## InSb2Se4I [C2/m]
r²SCAN results
crystallographic density D_x: 5.69 g/cm³
energy above the convex hull of competing phases: 27 meV/atom
cohesive energy: 2.77 eV atom⁻¹

## tetragonal CuScOSe [#129]
r²SCAN results
volume: 14.7 Å3/atom

## rhombohedral NbTeI(01-15) [#160]
r2SCAN+rVV10 results
remark: may be polar
surface energy γ: 0.43 J/m2

## rhombohedral ZnSc8Hf3Zr4N16 [#166]
r2SCAN, from the optical spectrum results
Drude plasma energy ħω_p: 4.68 eV

## orthorhombic KTlBaZn2Si2Te8 [#16], temperature: 300
r²SCAN results
lattice thermal conductivity along the most conductive direction at room temperature (BTE, r2SCAN): 0.61 W m-1 K-1
isotopically pure average lattice thermal conductivity at room temperature (r2SCAN, BTE): 0.37 W m-1 K-1
four-phonon scattering rate of heat-carrying phonons normalized to their total rate at room temperature (Boltzmann equation, r2SCAN functional): 23.3 %
phonon mean free path at 50% cumulative lattice thermal conductivity at room temperature (BTE, r2SCAN): 3.0 nm
phononic thermal conductivity κ_ph parallel to the crystallographic a axis at room temperature from the BTE at the r2SCAN level: 0.21 W m-1 K-1
lattice thermal conductivity along the b axis at room temperature (BTE, r2SCAN): 0.27 W m-1 K-1

## tetragonal Ca4ZrIr [#129]
GGA-PBEsol results
net magnetization: 0.00 μB per atom

## trigonal Ir3Ge2 [#164]
r²SCAN results
pressure derivative of the highest zone-centre vibrational frequency: 1.67 cm⁻¹ per GPa
mode Grüneisen parameter γ_i for the highest zone-centre optical mode: 1.42
Raman pressure coefficient ∂ω/∂p (highest-frequency Raman line): 1.67 cm⁻¹ per GPa
lowest mode Grüneisen parameter among Γ-point phonons above 50 cm⁻¹: 1.28
bulk modulus B under hydrostatic conditions: 223 GPa
frequency of the highest optical mode at q = 0 neglecting LO–TO splitting: 263 cm⁻¹

## monoclinic Cu2MgTiO4 [#10]
r2SCAN+U results
volume: 11.3 Å3/atom

## triclinic SrMo2O4 [#2]
HSE results
calculated minimum direct band gap: 1.90 eV
crystallographic density D_x: 6.39 g/cm³
energy above the convex hull of competing phases: 55 meV/atom

## Mn2GaGe2N5 [C222], temperature: 300
r²SCAN results
remark: without scattering by spins
lattice thermal conductivity along the most conductive direction at room temperature (BTE, r2SCAN): 46.11 W m-1 K-1
isotopically pure average lattice thermal conductivity at room temperature (r2SCAN, BTE): 45.47 W m-1 K-1
phononic thermal conductivity κ_ph parallel to the crystallographic a axis at room temperature from the BTE at the r2SCAN level: 46.11 W m-1 K-1
lattice thermal conductivity along the b axis at room temperature (BTE, r2SCAN): 40.33 W m-1 K-1
c-axis phonon thermal conductivity κ_ph at room temperature (Boltzmann transport equation, r²SCAN meta-GGA): 44.91 W m-1 K-1

## rhombohedral Lu2Sc2SiBiTe2(01-18) [#166]
r²SCAN results
surface energy γ: 0.57 J/m2

## monoclinic thionyl difluoride [#4], element: S, hole: whole
r2SCAN, with a whole hole results
first inflection point of the S K-edge with a full core hole: 2476.6 eV
S K-edge first-peak energy with a full core hole: 2477.1 eV
absorption cross-section at the first S K-edge peak with a full core hole: 0.735 Mb
energy of the strongest S K-edge peak (full core hole): 2477.1 eV

## Re8OsIr [Amm2]
r²SCAN results
volume: 14.5 Å3/atom

## CaCo2 [Fd-3m]
GGA-PBEsol results
smallest principal value of the phonon-limited resistivity tensor at room temperature: 36.17 μΩ-cm
average current spin polarisation with electron–phonon scattering alone: 72 %
magnitude of the mean phonon-limited current spin polarization: 72 %
maximum spin polarization of the phonon-limited current over all directions: 72 %

## monoclinic Rb2HfO3 [#11]
r2SCAN0 results
formation enthalpy: -2.57 eV atom⁻¹

## tetragonal ordered Sn0.25Ge0.25Si0.5(211) [#122]
r²SCAN results
remark: may be polar
surface energy γ: 1.17 J/m2

## tetragonal Bi8SiF6(101) [#89]
r²SCAN results
valence band maximum below the vacuum level: 4.24 eV

## witherite (BaCO3) [Pnma]
r²SCAN results
volume: 15.3 Å3/atom
experimental value: volume 15.19 Å³/atom (diffraction)

## monoclinic Zn(C2H3O2)2·2H2O [#15]
HSE results
calculated minimum direct band gap: 7.00 eV

## monoclinic LaInP2S6 [#4]
r²SCAN results
volume: 24.8 Å3/atom

## tetragonal MgSnGe2Se4 [#115]
r2SCAN+rVV10 results
crystallographic density D_x: 5.40 g/cm³
energy above the convex hull of competing phases: 102 meV/atom
cohesive energy: 3.53 eV atom⁻¹
density of states at the Fermi energy: 0.02 per eV per atom

## trigonal K3Bi2ScS6 [#164]
r2SCAN+rVV10 results
shear modulus G: 29 GPa
E-modulus: 72 GPa

## spinel zinc iron oxide
r2SCAN+U results
wavenumber of the lowest optical phonon at the Γ point: 125 cm⁻¹

## tetragonal Ag5In12Sn [#97]
r²SCAN results
shear modulus G: 16 GPa
E-modulus: 43 GPa